{"compound": "ordered Hf0.75Zr0.25O2", "space_group": "Amm2", "system": "+0.8% equibiaxial strain in (001)", "method": "MACE-MPA-0+D3(BJ) (machine-learned potential)", "E_strained − E_unstrained [meV per atom]": 2.582, "average of the two in-plane principal stresses (tension taken as positive) [GPa]": 4.545}
{"compound": "AlBN2", "space_group": "R3m", "system": "+2% biaxial strain in the (0001) plane, other dimensions held", "method": "PBEsol", "remark": "without LO-TO splitting", "ω_max(Γ) [cm⁻¹]": 1006}
{"compound": "ordered Au3Sn0.5Ge0.5", "space_group": "Pmm2", "method": "PET-OMAD-S (machine-learned potential)", "B_0 [GPa]": 126}
{"compound": "InAl2P2As", "space_group": "P3m1", "method": "SevenNet-l3i5 (machine-learned potential)", "B_0 [GPa]": 62}
{"compound": "ordered Al0.75Ga0.25N", "space_group": "Pm-3m", "system": "+1.5% equibiaxial strain in (001)", "method": "PBEsol", "density ρ [g/cm³]": 4.909, "nearest-neighbor distance averaged over all atoms [Å]": 2.024, "shortest center-to-vertex distance in the N coordination polyhedron [Å]": 2.024, "largest N–ligand distance in the first coordination shell [Å]": 2.078, "lattice strain Δd/d_0 of the (001) planes [%]": -1.167}
{"compound": "PtPdZn2", "space_group": "Pmmm", "method": "PET-OMAD-S (machine-learned potential)", "E_f [eV atom⁻¹]": -0.6}
{"compound": "marcasite iron(II) disulfide", "system": "+0.8% axial strain in the [001] direction", "method": "LDA", "volume per atom [Å^3/atom]": 13, "measured": "unstrained FeS2 (Pnnm): volume 13.61 Å³/atom (diffraction)"}
{"compound": "orthorhombic molybdenum(VI) oxide", "method": "rVV10", "G_Hill [GPa]": 43.28, "Young's modulus (Voigt–Reuss–Hill average) [GPa]": 103.5, "Poisson's ratio (Voigt–Reuss–Hill average)": 0.196}
{"compound": "Ta4WVC6", "space_group": "P3m1", "method": "PBE", "E_f [eV atom⁻¹]": -0.5}
{"compound": "InSc2AlO6", "space_group": "R3", "system": "+1% biaxial strain in the (0001) plane", "method": "PBE", "calculated VBM–CBM gap [eV]": 3.6}
{"compound": "otavite (cadmium carbonate)", "space_group": "R-3c", "system": "-0.75% equibiaxial strain in (10-10)", "method": "r2SCAN", "lattice constant c [Å]": 16.17, "density ρ [g/cm³]": 4.980, "nearest-neighbor distance averaged over all atoms [Å]": 1.491, "shortest center-to-vertex distance in the Cd coordination polyhedron [Å]": 2.293, "largest Cd–ligand distance in the first coordination shell [Å]": 2.307, "lattice strain Δd/d_0 of the (10-10) planes [%]": 0.760, "measured": "unstrained CdCO3 (calcite type, R-3c): a = 4.923, c = 16.287 Å; unstrained CdCO3 (otavite, R-3c): density 5.03 g/cm³ (calculated from X-ray cell)"}
{"compound": "fluorite cadmium fluoride", "method": "r2SCAN+D3(BJ)", "remark": "doubtful", "frequency of the lowest Γ-point optical mode (negative values denote imaginary frequencies) [cm⁻¹]": 239.4}
{"compound": "ordered BaTi0.5Zr0.5O3", "space_group": "P4/mmm", "method": "LDA+U", "calculated VBM–CBM gap [eV]": 2.4, "measured": "BaTi0.5Zr0.5O3 (alloy, Pm-3m): band gap 3.3 eV (diffuse reflectance)"}
{"compound": "Zn2Hg4S3Te3", "space_group": "P3m1", "method": "PET-MAD-S 1.6 (machine-learned potential)", "volume per atom [Å^3/atom]": 28}
{"compound": "HfSTe", "space_group": "P63mc", "method": "PBE+D3(BJ)", "E_f [eV atom⁻¹]": -1.1}
{"compound": "ordered In0.5Ga0.25Al0.25N", "space_group": "P3m1", "method": "GFN1-xTB (tight binding)", "volume per atom [Å^3/atom]": 15}
{"compound": "ordered Sn0.5Si0.5O2", "space_group": "Cmmm", "system": "(100) plane strained biaxially by -4.5%, remaining dimensions unchanged", "method": "HSE06@PBE", "calculated lowest direct bandgap [eV]": 5.168}
{"compound": "Fe2Ta4S5Se5", "space_group": "Cm", "system": "spins ferromagnetic", "method": "LDA", "average DOS within approximately ±0.4 eV of the Fermi level [states/eV per atom]": 0.429, "highest spin moment of any atom [Bohr magnetons]": 0.001}
{"compound": "ordered NiGe0.375Si0.625", "space_group": "Cm", "method": "PET-OMat-S (machine-learned potential)", "remark": "without LO-TO splitting", "ω_max(Γ) [cm⁻¹]": 384}
{"compound": "ordered CuIn0.25Ga0.75O2", "space_group": "C2/m", "method": "LDA", "remark": "without LO-TO splitting", "ω_max(Γ) [cm⁻¹]": 764}
{"compound": "NiCdO4", "space_group": "Imma", "system": "at 6 GPa", "method": "LDA", "volume per atom [Å^3/atom]": 12}
{"compound": "Al8P2As3Sb3", "space_group": "P3m1", "system": "+2.4% uniaxial strain along [0001], other dimensions held", "method": "r2SCAN", "calculated lowest direct bandgap [eV]": 0.632}
{"compound": "Hf3Sn3N8", "space_group": "R3", "method": "PBE0@PBE", "calculated lowest direct bandgap [eV]": 2.985}
{"compound": "ordered Zn0.5Cd0.5Ga0.5Al1.5O4", "space_group": "R3m", "method": "r2SCAN", "remark": "without LO-TO splitting", "ω_max(Γ) [cm⁻¹]": 820}
{"compound": "cadmium indium selenide", "space_group": "I-42m", "system": "+2.4% equibiaxial strain in (001)", "method": "PBEsol", "volume per atom [Å^3/atom]": 29}
{"compound": "Sn2Co", "space_group": "I4/mcm", "method": "SevenNet-0 (machine-learned potential)", "volume per atom [Å^3/atom]": 19, "measured": "volume 18.42 Å³/atom (diffraction)"}
{"compound": "Ti2CO", "space_group": "R-3m", "method": "MACE-MPA-0 (machine-learned potential)", "B_0 [GPa]": 213}
{"compound": "Ga2TeSe", "space_group": "P3m1", "system": "at 2 GPa", "method": "HSE06@PBE", "calculated lowest direct bandgap [eV]": 0.767, "measured": "GaTe0.5Se0.5 (alloy, monoclinic, C2/m): band gap 1.8 eV (nanostructure, photoluminescence)"}
{"compound": "InGaAlAs3", "space_group": "P3m1", "method": "SevenNet-0 (machine-learned potential)", "remark": "without LO-TO splitting", "ω_max(Γ) [cm⁻¹]": 289}
{"compound": "SiSI2", "space_group": "C2/m", "method": "rVV10", "shortest center-to-vertex distance in the S coordination polyhedron [Å]": 2.073, "largest S–ligand distance in the first coordination shell [Å]": 2.073}
{"compound": "PbSiS4", "space_group": "I-4", "system": "at 3 GPa", "method": "PBE+D3", "calculated VBM–CBM gap [eV]": 0.5}
{"compound": "SnReS3Se", "space_group": "P3m1", "method": "vdW-DF", "E_f [eV atom⁻¹]": -0.3}